First-principles data

Formula; Space group; System; Method; Result; measured
tetragonal KMgBi; P4/nmm; -; DFT (LDA); computed electronic band gap 0.54 eV; band gap = 0.02 eV (single crystal, 5.2 K, scanning tunnelling spectroscopy)
rhombohedral LaCrO3; -; +0.75% uniaxial strain along [0001]; DFT (PBEsol); volume 11.4 A^3/atom; unstrained LaCrO3 (R-3c): volume = 11.79 Å³/atom (diffraction)
Sn2Ge3Si7; Cm; +1.5% uniaxial strain along [001]; PET-MAD-S 1.6 (machine-learned potential); "strain energy 2.369 meV/atom; stress along the uniaxial loading direction (positive for tension) 2.149 GPa"; -
Ta2VC3; P-3m1; -1.6% uniaxial strain along [0001]; MACE-MPA-0 (machine-learned potential); volume 10.4 A^3/atom; -